Simulation summary

[hybrid DFT (HSE06)] K3CsS2 in P-4m2: E_form = -1.09 eV atom⁻¹
[r²SCAN+SOC] TaMg2N3 in C2/c (remark: doubtful: it includes the strain energy of another functional's geometry): E_form = -1.32 eV atom⁻¹
[DFT-PBEsol] RbNaZnO2 in I4mm (remark: without LO-TO splitting): highest-frequency Γ mode without LO–TO splitting = 765 1/cm
[rVV10] NbOI2 (niobium oxide diiodide) in C2: E_form = -1.63 eV atom⁻¹
[PBEsol+SOC] ZrV3S5Te3 in P3m1: net spin moment = 0.27 μB/atom
[hybrid DFT (HSE06)] Cs6Au2IBr3 in C2: E_form = -1.36 eV atom⁻¹
[hybrid DFT (HSE06)] CuGePS in R3m: minimum optical phonon frequency ω_min at the Γ point (imaginary modes negative) = 76.89 1/cm
[hybrid DFT (HSE06)] Al2ZnCu4Hf in P4/mmm: mean density of states in a window of roughly ±0.2 eV centred on EF = 0.243 states/eV per atom
[DFT (r2SCAN)] Sc4Ge2Br3Cl in Cm: calculated band gap Eg = 0.00 eV
[SCAN+rVV10] PbHfO3 in Ima2: average volume per atom = 14.8 A^3/atom [observed: PbHfO3 (Pbam): volume 13.97 Å³/atom (diffraction)]
[N12] Ag2Hf in P6/mmm: average volume per atom = 18.1 A^3/atom
[hybrid DFT (HSE06)] OsThH6 in R-3m: minimum optical phonon frequency ω_min at the Γ point (imaginary modes negative) = 61.64 1/cm
[DFT-PBEsol] Cu2PbSrP2 in P-3m1: mean density of states in a window of roughly ±0.2 eV centred on EF = 0.291 states/eV per atom, shear modulus (VRH average) = 36.78 GPa, Young's modulus (Voigt–Reuss–Hill average) = 95.53 GPa, c11 = 146.9 GPa, c12 = 57.10 GPa, c13 = 54.88 GPa
[DFT (LDA)] Pb4GeS3Se2 in I4mm: minimum optical phonon frequency ω_min at the Γ point (imaginary modes negative) = -87.05 1/cm
[DFT (LDA)] TiZnSc2O6 in R-3: average volume per atom = 10.8 A^3/atom
[HSE06+D3] Zr3HfF8 in R3m: average volume per atom = 13.9 A^3/atom
[r²SCAN+D3(BJ)] Sr2TeBr2 in R-3m, +0.75% axial strain in the [0001] direction: elastic strain energy = 0.099 meV/atom, uniaxial tensile stress (negative in compression) = 0.115 GPa
[DFT (r2SCAN)] AlB2N3 in Imm2, -1% uniaxial strain along [010]: average volume per atom = 7.2 A^3/atom
[r²SCAN+rVV10] TiMo2S3Se3 in P3m1: bulk modulus B0 = 45 GPa
[DFT (r2SCAN)] ZrCaP2O8 in C2/m: average electron effective mass = 1.68 mₑ
[DFT-PBEsol] chalcopyrite magnesium silicon nitride, +1.5% axial strain in the [110] direction: elastic strain energy = 1.302 meV/atom, uniaxial tensile stress (negative in compression) = 2.644 GPa
[DFT-PBEsol] TlCsGeCl5Br in Imm2 (remark: without LO-TO splitting): highest-frequency Γ mode without LO–TO splitting = 297 1/cm
[DFT-PBEsol] NbRuSi in P-6m2: mean density of states in a window of roughly ±0.2 eV centred on EF = 0.519 states/eV per atom, mean magnitude of the group velocity on the Fermi surface = 5.425 10⁵ m/s
[hybrid DFT (HSE06)] NiRuLaP2 in I-4m2: average volume per atom = 16.7 A^3/atom